Computed values

- LaY$_{2}$H$_{6}$F$_{3}$ (R$\bar{3}$m, No. 166): r2SCAN volume 15.1 Å³/atom
- Ta$_{3}$NbC$_{4}$ (C2/m, No. 12): PBEsol density of states within about 0.2 eV of the Fermi level 0.334 states/eV per atom
- lithium gallium sulfide(100) surface (Pmn2$_{1}$, No. 31), film thickness 17.1 Å: HSE06@PBE calculated smallest direct gap 3.295 eV; vs experimental value: bulk LiGaS2 (Pna21): band gap = 4.15 eV
- YFe$_{2}$B$_{2}$(100) surface (I4/mmm, No. 139), film thickness 5.4 Å: vdW-DF-cx work function 3.87 eV
- Zn$_{3}$CdCl$_{8}$ (R$\bar{3}$m, No. 166), two-dimensional crystal, 1 layer thick: r2SCAN+D3(BJ) electron affinity 3.06 eV
- hafnium zirconate (P2$_{1}$/m, No. 11), $\mathrm{Bi_{Hf}}$ defect, 1 of 4 replaced: PBEsol lattice constant a 5.224 Å, lattice constant b 3.605 Å, lattice constant c 7.209 Å, mean distance from the doped site to its 4 nearest neighbours 2.190 Å, change in volume per atom 3.399 %
- β-Si3N4 (P63/m), C substituting for N (site 1 of 2), 12.5% C: PBEsol lattice constant a 7.763 Å, lattice constant c 2.884 Å, mean distance from the doped site to its 3 nearest neighbours 1.837 Å, change in volume per atom 2.642 %
- Zr$_{3}$NbN$_{4}$ (Cmmm, No. 65), $\mathrm{V_{Zr}}$[0] defect (site 1 of 2), 32-atom supercell: PBEsol mean outward shift of the defect site's first shell of neighbours 0.054 Å, largest shift of a host atom 0.140 Å
- Sc$_{3}$AlN$_{4}$ (C2/m, No. 12), $\mathrm{V_{Sc}}$[0] defect (site 2 of 3), 48-atom supercell: PBEsol calculated widest gap near the Fermi level 0.591 eV, calculated gap between filled and empty levels 0.000 eV
- PdPtF6 (R-3), (11-20) surface, 10.5 Å film: PBE electron affinity 7.85 eV
- dicopper oxide(111) surface (Pn$\bar{3}$m, No. 224), film thickness 4.9 Å: PBEsol ionization energy 5.25 eV; vs experimental value: ionisation energy = 5.78 eV ((111) face, 90 K, 6 eV laser photoemission)
- CoPdSi$_{2}$ (P2$_{1}$, No. 4): PET-OMat-S (machine-learned potential) energy of formation -0.41 eV/atom
- potassium chromium disulfide (R$\bar{3}$m, No. 166): PBEsol largest spin moment on one atom 2.727 μB; vs experimental value: ordered moment = 3.04 μB (for Cr, powder neutron diffraction)
- CoAs2 (P21/c): PBE (remark: doubtful: it includes the strain energy of another functional's geometry) energy of formation -0.31 eV/atom; vs experimental value: formation enthalpy = -92.1 kJ/mol, or -0.318 eV/atom
- TiWO$_{5}$(100) surface (Pmn2$_{1}$, No. 31), film thickness 9.5 Å: PBE electron affinity 5.36 eV
- PdSeS(010) surface (P2$_{1}$/c, No. 14), film thickness 5.7 Å: HSE06 calculated smallest direct gap 1.544 eV; vs experimental value: bulk PdSeS (alloy, Pbca): band gap = 0.65 eV
- RhCu(11$\bar{2}$0) surface (P$\bar{6}$m2, No. 187), film thickness 4.0 Å: PBEsol (remark: doubtful) net moment 0.00 μB/atom
- Cu2Sb-type manganese aluminum germanide: PBEsol density of states within about 0.4 eV of the Fermi level 0.499 states/eV per atom, spin polarisation near the Fermi level -37.25 %, largest spin moment on one atom 1.748 μB; vs experimental value: ordered moment = 1.4 μB (powder, for Mn, neutron diffraction)
- Bi$_{3}$SbTe$_{6}$ (Pm, No. 6), two-dimensional crystal, 1 layer thick: PBE+D3(BJ) ionization energy 5.22 eV
- C15 HfZn$_{2}$, $\mathrm{In_{Zn}}$ defect, 1 of 16 replaced: r2SCAN lattice constant a 7.329 Å, mean distance from the doped site to its 6 nearest neighbours 2.679 Å, change in volume per atom 2.215 %
- Ga$_{2}$AlSbAs$_{2}$(100) surface (I$\bar{4}$m2, No. 119), film thickness 8.2 Å: r2SCAN calculated band gap 1.02 eV
- W5Mo2 (Fmmm), (100) surface, 6.3 Å film: MACE-MPA-0 (machine-learned potential) surface energy 3.88 J/m2
- Zr$_{3}$TiO$_{8}$ (C222, No. 21): rigid-ion Morse (force field) volume 13.6 Å³/atom
- Ga$_{3}$Al$_{2}$P$_{2}$As$_{3}$(11$\bar{2}$0) surface (R3m, No. 160), film thickness 4.0 Å: PBE ionization energy 5.49 eV